Calculated properties

| Formula | Space group | System | Theory | Remark | Result | lab value |
|---|---|---|---|---|---|---|
| AgZnBi | C2/m | -1.2% biaxial strain in the (010) plane | HISS | - | average volume per atom 23.0 A^3/atom | - |
| VGe2 | I4/mmm | - | GGA-PBEsol | - | N(E) within ~0.2 eV of EF 0.425 states/eV per atom; ⟨vF⟩ 4.856 10⁵ m/s | - |
| LiNbO3-type MgTiO3 | R3c | - | rigid-ion Morse (force field) | - | average volume per atom 10.3 A^3/atom | MgTiO3 (R-3): volume 10.26 Å³/atom (diffraction) |
| 6H-ZnS | P6_3mc | - | GGA-PBEsol | - | CBM effective mass 0.17 m_e | ZnS (phase not stated): electron mass 0.27 m_e (300 K, zincblende and wurtzite not distinguished) |
| ordered Hg0.5Cd0.5Te | P-4m2 | - | r2SCAN meta-GGA | - | computed band gap Eg 0.25 eV | - |
| AuPd4 | Immm | - | HSE06 hybrid DFT | doubtful: it relaxed to a cell whose proportions differ from the given one's by over 8% | formation energy -0.05 eV per atom | - |
| Na4HgP2 | R-3m | +1.5% uniaxial strain along [0001], other dimensions held | PBEsol+D3(BJ) | - | computed minimum vertical band gap 0.971 eV | - |
| RbLi2BiCl6 | R-3 | - | GGA-PBEsol | - | formation energy -1.58 eV per atom | - |
| BaSr2Ti3O9 | P-3m1 | +1.6% axial strain in the [11-20] direction | r2SCAN meta-GGA | doubtful: the result may have an error that comes from the set-up or the analysis | hole effective mass mh* harmonically averaged over directions 1.235 m_e | - |
| Ag3TeSe4 | Cmmm | +1% uniaxial strain along [001] | GGA-PBEsol | - | strain-induced change in total energy 0.358 meV per atom; applied uniaxial stress (σ > 0 for tension) 0.537 GPa | - |
| KCoAu3C6N6 | P312 | - | r2SCAN meta-GGA | doubtful: the run may have ended in a false, metastable or unconverged electronic or spin state | average volume per atom 17.7 A^3/atom | volume 18.54 Å³/atom (diffraction) |
| Ni3Ag2In | C2 | at a pressure of 5 GPa | GGA-PBEsol | - | average volume per atom 13.5 A^3/atom | - |
| Co4Al3Ge | P4/mmm | at a pressure of 10 GPa | PBEsol+DMFT | - | largest paramagnetic-state d-shell local moment at long times 0.268 Bohr magnetons; maximum short-time (τ = 0) d-shell moment 1.324 Bohr magnetons; effective mass enhancement 1.475 | - |
| Mn | P6_3/mmc | - | MS0 | - | N(E) within ~0.2 eV of EF 1.089 states/eV per atom; ⟨vF⟩ 3.189 10⁵ m/s | - |
| ordered W0.5Mo0.5Pt | P4/mmm | - | r2SCAN meta-GGA | - | average volume per atom 15.3 A^3/atom | - |
| Ni3Sn2In | Cmcm | - | r2SCAN meta-GGA | - | D_calc 8.542 g/cm³; mean nearest-neighbour distance 2.566 Å; unit-cell edge length a 11.89 Å; b-axis lattice constant 6.843 Å; length of lattice vector c 5.049 Å; mean distance between the indium site and the 6 closest atoms 2.646 Å | - |
| FeRh2In | P4/mmm | spins parallel | GGA-PBEsol | - | computed band gap Eg 0.00 eV | - |
| C22H19NOSe | P1 | at a pressure of 2 GPa | r²SCAN+D3(BJ) | without LO-TO splitting | top zone-centre optical mode 3228 cm-1 | - |
| Zr2SnSSe5 | Cm | - | SCAN+rVV10 | - | average volume per atom 25.9 A^3/atom | - |
| Ni2AgAl4 | R-3m | - | HSE06 hybrid DFT | - | computed band gap Eg 0.00 eV | - |
| ZrTi6C2N5 | Cm | -3% uniaxial strain along [010] | r2SCAN meta-GGA | - | unit-cell edge length a 9.746 Å; b-axis lattice constant 4.186 Å; length of lattice vector c 6.907 Å; D_calc 5.627 g/cm³; mean nearest-neighbour distance 2.091 Å; minimum distance from Ti to its nearest neighbors 2.074 Å | - |
| CdSnSi2O7 | C2 | - | MACE-MPA-0 (machine-learned potential) | without LO-TO splitting | top zone-centre optical mode 1027 cm-1 | - |
| Ta3MoN2 | P3m1 | ε_biax = -1.5% in the (0001) plane | r2SCAN meta-GGA | - | unit-cell edge length a 3.022 Å; length of lattice vector c 9.821 Å; D_calc 14.25 g/cm³; mean nearest-neighbour distance 2.154 Å; minimum distance from Mo to its nearest neighbors 2.138 Å; longest Mo–X distance (X = first-shell neighbor) 2.138 Å | - |
| CrZn3Se4 | P-43m | opposite spins on successive (001) layers | r2SCAN meta-GGA | doubtful: it includes the strain energy of another functional's geometry | energy relative to the FM-initialized state 29.54 meV per Cr atom | - |